Calculated properties

Q: What does PET-MAD-S 1.6+D3(BJ) (machine-learned potential) give for HfO2 (P42/nmc) (-3.6% biaxial strain in the (001) plane)?
A: The volume is 10.4 Å³ per atom.
Experiment gives unstrained HfO2 (P21/c) a volume of 11.53 Å³/atom (diffraction).

Task: estimate the r²SCAN result for ordered ZnS0.625Se0.375 (P3m1, No. 156) ((0001) plane strained biaxially by -1%).
Answer: volume 20.4 Å³ per atom

Task: estimate the GGA-PBE result for CuAlS2 (copper aluminum sulfide) (P6_3/mmc, No. 194).
Answer: volume 19.0 Å³ per atom
As measured, CuAlS2 (I-42d) has a volume of 18.38 Å³/atom (diffraction).

Q: What does PET-OMat-S (machine-learned potential) give for ordered In0.5Al0.5Sb (P3m1, No. 156)?
A: The volume is 33.3 Å³ per atom.

Task: estimate the SevenNet-0 (machine-learned potential) result for RuNiGeSi (P4mm).
Answer: volume 12.7 Å³ per atom

Q: What does GGA-PBEsol give for CrPtO2 (C2/m, No. 12) ((010) plane strained biaxially by +1%)?
A: The volume is 10.8 Å³ per atom.

Task: estimate the PET-MAD-S 1.6+D3(BJ) (machine-learned potential) result for ordered Ga0.25Al0.75N (P3m1, No. 156) (uniaxially strained by -0.8% along [0001]).
Answer: volume 10.5 Å³ per atom

Task: estimate the SevenNet-l3i5 (machine-learned potential) result for Ti3TaSi8 (Cm, No. 8).
Answer: volume 14.6 Å³ per atom

Task: estimate the GGA-PBEsol result for ScPb2TaO6 (Amm2, No. 38) (uniaxially strained by +1% along [001]).
Answer: volume 13.7 Å³ per atom

Task: estimate the GGA-PBE result for TiTaC2 (R3m) (+1% biaxial strain in the (0001) plane).
Answer: volume 13.8 Å³ per atom

Task: estimate the GGA-PBE result for CaPtF6 (calcium hexafluoroplatinate) (R-3, No. 148).
Answer: volume 16.3 Å³ per atom
As measured, CaPtF6 (R-3) has a volume of 14.64 Å³/atom (diffraction).

Q: What does GGA-PBEsol give for Hf2N (P42/mnm)?
A: The volume is 15.0 Å³ per atom.

Q: What does SevenNet-0 (machine-learned potential) give for MnCoNi2 (Pmmm, No. 47) (uniaxially strained by +0.5% along [100])?
A: The volume is 11.1 Å³ per atom.

Task: estimate the GFN1-xTB (tight binding) result for GaB4N3P2 (R3m, No. 160).
Answer: volume 9.7 Å³ per atom

Q: What does CHGNet 0.3.0 (machine-learned potential) give for Li2NbBiO6 (R3) (-1% biaxial strain in the (0001) plane)?
A: The volume is 12.6 Å³ per atom.

Task: estimate the SCAN result for galena (lead sulphide) (under 8 GPa pressure).
Answer: volume 23.6 Å³ per atom
When PbS (Fm-3m) at ambient pressure is measured, the volume is 25.98 Å³/atom (200 K, diffraction).

Q: What does PET-MAD-S 1.6 (machine-learned potential) give for TiTaCAl (R3m, No. 160) (uniaxially strained by +1.5% along [11-20])?
A: The volume is 14.1 Å³ per atom.

Q: What does PBE+U give for SrNiCr3O8 (R-3m)?
A: The volume is 13.9 Å³ per atom.

Q: What does PBEsol+D3(BJ) give for InGaAsSb (Pmm2, No. 25) ((001) plane strained biaxially by +3%)?
A: The volume is 28.8 Å³ per atom.

Task: estimate the GGA-PBE result for ordered Sn0.125Ge0.125Si0.75 (R3m, No. 160) (under 1 GPa pressure).
Answer: volume 22.2 Å³ per atom

Task: estimate the RPBE result for chalcopyrite copper gallium selenide.
Answer: volume 24.6 Å³ per atom
In experiments on it, the volume is 21.76 Å³/atom (293 K, diffraction).

Task: estimate the PET-OMat-S (machine-learned potential) result for KSnS2 (R-3m, No. 166) (uniaxially strained by +3% along [0001]).
Answer: volume 26.4 Å³ per atom
As measured, unstrained KSnS2 (R-3m) has a volume of 24.89 Å³/atom (diffraction).

Task: estimate the CHGNet 0.3.0+D3(BJ) (machine-learned potential) result for Cu2InScO4 (P-31m, No. 162) (uniaxially strained by +3% along [0001]).
Answer: volume 13.3 Å³ per atom

Q: What does PET-OMAD-S (machine-learned potential) give for TaWC2 (Pmm2, No. 25) ((001) plane strained biaxially by -1%)?
A: The volume is 10.6 Å³ per atom.

Q: What does GGA-PBE give for Au2AsPO8 (C2, No. 5)?
A: The volume is 16.0 Å³ per atom.

Q: What does GFN1-xTB (tight binding) give for SiC (silicon carbide) (Imm2, No. 44)?
A: The volume is 11.7 Å³ per atom.
When SiC (R3m) is measured, the volume is 10.36 Å³/atom (diffraction).

Task: estimate the PET-OMAD-S (machine-learned potential) result for BeSO4 (I-4) (at 6 GPa).
Answer: volume 10.2 Å³ per atom
As measured, BeSO4 (I-4) at ambient pressure has a volume of 11.59 Å³/atom (diffraction).

Task: estimate the GGA-PBEsol result for Pd3PtAl3Ge (R3, No. 146).
Answer: volume 14.5 Å³ per atom

Q: What does PET-OMAD-S (machine-learned potential) give for zinc-blende ZnS (F-43m, No. 216)?
A: The volume is 19.2 Å³ per atom.
Measurements on ZnS (F-43m) find a volume of 20.51 Å³/atom (diffraction).

Task: estimate the PET-MAD-S 1.6 (machine-learned potential) result for Pb3WS6 (Fm-3m, No. 225).
Answer: volume 25.9 Å³ per atom

Task: estimate the GGA-PBE result for Ni2InBi (P4mm, No. 99) (under 12 GPa pressure).
Answer: volume 16.7 Å³ per atom

Task: estimate the GGA-PBE result for TbCoAs (P6_3/mmc, No. 194).
Answer: volume 18.5 Å³ per atom